Computed values

RuZrNbN2 (R3m)
functional: r²SCAN
density of states within about 0.2 eV of the Fermi energy: 0.542 states/eV per atom

Sn (C2/m)
functional: optB86b-vdW
density of states within about 0.2 eV of the Fermi energy: 0.039 states/eV per atom

Mo2Al3 (I4/mmm), -1.2% biaxial strain in the (001) plane
functional: HSE
density of states within about 0.2 eV of the Fermi energy: 0.333 states/eV per atom
E(ε) − E(0): 4.464 meV atom⁻¹
mean in-plane stress σ∥ (positive = tensile): -3.820 GPa

Sc2FeGa4Sn2 (I4/mmm), -0.75% biaxial strain in the (001) plane
functional: r2SCAN+SOC
remark: doubtful
density of states within about 0.2 eV of the Fermi energy: 0.246 states/eV per atom

BaLa2Hg4 (Immm), on the lattice of BaSr2Hg4
functional: r2SCAN+SOC
density of states within about 0.2 eV of the Fermi energy: 1.026 states/eV per atom

BeCu4S5 (R3m), +1% biaxial strain in the (11-20) plane
functional: r²SCAN
density of states within about 0.2 eV of the Fermi energy: 0.637 states/eV per atom
E(ε) − E(0): 1.308 meV atom⁻¹
mean in-plane stress σ∥ (positive = tensile): 1.370 GPa

Cu3Sb (tricopper antimonide) (P63/mmc)
functional: r²SCAN
density of states within about 0.2 eV of the Fermi energy: 0.236 states/eV per atom

VNi3AlGa (Pmm2), on the lattice of TaNi3AlGa
functional: GGA-PBEsol
density of states within about 0.2 eV of the Fermi energy: 0.883 states/eV per atom
spin polarisation near the Fermi level: -5.71 %
maximum site-projected spin moment: 0.832 μB

B2 PdIn, +3% biaxial strain in the (111) plane, other dimensions held
functional: r²SCAN
density of states within about 0.2 eV of the Fermi energy: 0.358 states/eV per atom
mean magnitude of the group velocity on the Fermi surface: 10.04 10⁵ m/s
E(ε) − E(0): 25.84 meV atom⁻¹
mean in-plane stress σ∥ (positive = tensile): 7.402 GPa

Cu5SnSi (P4/mmm), -3% uniaxial strain along [110]
functional: GGA-PBEsol
density of states within about 0.2 eV of the Fermi energy: 0.283 states/eV per atom
E(ε) − E(0): 3.917 meV atom⁻¹
uniaxial stress σ (positive in tension): -2.853 GPa

HfNbZn6 (P4/mmm)
functional: HSE
density of states within about 0.2 eV of the Fermi energy: 0.392 states/eV per atom

Co4PdAl5 (P4/mmm)
functional: GGA-PBEsol
density of states within about 0.2 eV of the Fermi energy: 0.371 states/eV per atom

Ni3Sn4 (C2/m), -3.6% uniaxial strain along [100]
functional: r2SCAN+rVV10
remark: doubtful: the average over energy may be far from the value at the Fermi level itself, and can even change the other way
density of states within about 0.2 eV of the Fermi energy: 0.388 states/eV per atom

Ni2AuBi (F-43m)
functional: MS2
density of states within about 0.2 eV of the Fermi energy: 0.868 states/eV per atom
mean magnitude of the group velocity on the Fermi surface: 3.674 10⁵ m/s

MgIrSn2 (Cmcm)
functional: vdW-DF2
density of states within about 0.2 eV of the Fermi energy: 0.406 states/eV per atom

Ca5Pb4Al (P4/mmm), at 1 GPa
functional: r2SCAN+rVV10
density of states within about 0.2 eV of the Fermi energy: 0.349 states/eV per atom

Hf6ScGaN (P3m1)
functional: GGA-PBEsol
density of states within about 0.2 eV of the Fermi energy: 0.979 states/eV per atom
Voigt–Reuss–Hill shear modulus: 50.43 GPa
Hill-averaged Young's modulus: 132.2 GPa
C11: 180.1 GPa
C12: 93.03 GPa
C13: 73.41 GPa

Ba2MnTeO6 (P4/mmm)
functional: r2SCAN+rVV10
density of states within about 0.2 eV of the Fermi energy: 0.096 states/eV per atom
spin polarisation near the Fermi level: 36.19 %
maximum site-projected spin moment: 3.665 μB
experiment: Ba2MnTeO6 (Fm-3m): ordered moment = 4.34 μB (for Mn, 2.1 K, neutron powder diffraction)

Zr3In2Ga (P4/mmm), -2.25% uniaxial strain along [100]
functional: TPSS
density of states within about 0.2 eV of the Fermi energy: 0.757 states/eV per atom

Pd5In (Cmmm), +3.6% shear strain between [010] and [100]
functional: HSE
remark: doubtful: the run may have ended in a false, metastable or unconverged electronic or spin state
density of states within about 0.2 eV of the Fermi energy: 0.495 states/eV per atom

SrMgAg2In2 (P-3m1)
functional: TM
density of states within about 0.2 eV of the Fermi energy: 0.428 states/eV per atom

Ti6ZnGa (Pm-3), +4.5% biaxial strain in the (001) plane, other dimensions held
functional: SOGGA
density of states within about 0.2 eV of the Fermi energy: 1.000 states/eV per atom
E(ε) − E(0): 51.61 meV atom⁻¹
mean in-plane stress σ∥ (positive = tensile): 11.35 GPa

PdSe (R-3m), on the lattice of PtSe
functional: SCAN
density of states within about 0.2 eV of the Fermi energy: 0.528 states/eV per atom
mean magnitude of the group velocity on the Fermi surface: 6.573 10⁵ m/s

Fe7Ni3 (C2/m)
functional: BEEF-vdW
density of states within about 0.2 eV of the Fermi energy: 0.999 states/eV per atom
spin polarisation near the Fermi level: -36.94 %
maximum site-projected spin moment: 2.460 μB